{"compound": "tetragonal Br1 La1 O2 Pb1", "space_group": "I4mm, tetragonal", "system": "(001) biaxial strain, ε∥ = +2%, ε⊥ = 0", "method": "hybrid DFT (HSE06)", "theoretical energy band gap [eV]": 3.79}
{"compound": "NbNi2Sn", "space_group": "Fm-3m", "experiment": "band gap 0 eV (a metal, no gap)", "method": "LAK", "theoretical energy band gap [eV]": 0.00}
{"compound": "hexagonal Ge1 N2 P1 Ti4", "space_group": "P6̄m2, hexagonal", "system": "using the V₄GePN₂ cell parameters", "method": "r2SCAN+rVV10", "theoretical energy band gap [eV]": 0.00}
{"compound": "rhombohedral ordered CaS₀.₅Se₀.₅", "space_group": "R3̄m, rhombohedral", "system": "under uniaxial strain of -1.5% in the [0001] direction", "method": "DFT (r2SCAN)", "theoretical energy band gap [eV]": 2.59}
{"compound": "CaGeIn4O8", "space_group": "R3m", "method": "PBEsol+D3(BJ)", "theoretical energy band gap [eV]": 0.97}
{"compound": "Mg2TiCd", "space_group": "P4/mmm", "method": "hybrid DFT (HSE06)", "remark": "not the ground state", "theoretical energy band gap [eV]": 0.00}
{"compound": "tetragonal ordered NaMgSb₀.₅As₀.₅", "space_group": "P4mm, tetragonal", "system": "(1,1) superlattice", "method": "GW (G0W0@HSE06)", "theoretical energy band gap [eV]": 1.82}
{"compound": "cubic Al3 B1 N4", "space_group": "P4̄3m, cubic", "system": "under 3 GPa", "method": "hybrid DFT (HSE06)", "theoretical energy band gap [eV]": 4.66}
{"compound": "monoclinic cobalt diarsenide", "experiment": "band gap 0.35 eV (thermal gap, approximate)", "method": "hybrid DFT (HSE06)", "theoretical energy band gap [eV]": 0.27}
{"compound": "rhombohedral Mo2 Ta2 W3", "space_group": "R3̄m, rhombohedral", "method": "DFT (r2SCAN)", "theoretical energy band gap [eV]": 0.00}
{"compound": "trigonal Ge1 Si2", "space_group": "P3̄m1, trigonal", "system": "under 0.5 GPa", "method": "ωB97X", "theoretical energy band gap [eV]": 5.29}
{"compound": "tetragonal yttrium lithium fluoride (LiYF₄)", "space_group": "P4/mmm, tetragonal", "experiment": "LiYF4 (I41/a): optical gap 10.7 eV (single crystal, reflection spectra)", "method": "GW (G0W0@r2SCAN)", "theoretical energy band gap [eV]": 11.09}
{"compound": "CsNaCaH4", "space_group": "I4mm", "method": "ωB97X", "theoretical energy band gap [eV]": 8.82}
{"compound": "orthorhombic Be1 Hg1 Mg1 S3", "space_group": "Imm2, orthorhombic", "system": "-1.5% equibiaxial strain in (001)", "method": "hybrid DFT (HSE06)", "theoretical energy band gap [eV]": 2.56}
{"compound": "rhombohedral tin(IV) selenide (SnSe₂)", "space_group": "R3̄m, rhombohedral", "system": "using the ZrSe₂ cell parameters", "experiment": "unstrained SnSe2 (P-3m1): band gap 1.02 eV", "method": "BEEF-vdW", "theoretical energy band gap [eV]": 0.42}
{"compound": "InGaS2Se", "space_group": "Cmc21", "system": "-0.75% uniaxial strain along [010]", "method": "GW (G0W0@r2SCAN)", "theoretical energy band gap [eV]": 2.55}